First-principles data

Within WC, CuBi2PtO6 (R3) (remark: doubtful: it includes the strain energy of another functional's geometry) is found to have a formation energy of -0.87 eV per atom. δ′-NbN (P63/mmc) (at 1.5 GPa, started as NiAs type) was studied in PET-MAD-S 1.6 (machine-learned potential), where its average volume per atom equals 10.8 Å³ per atom. In the lab, NbN (P63/mmc) at ambient pressure shows a volume of 10.55 Å³/atom (diffraction).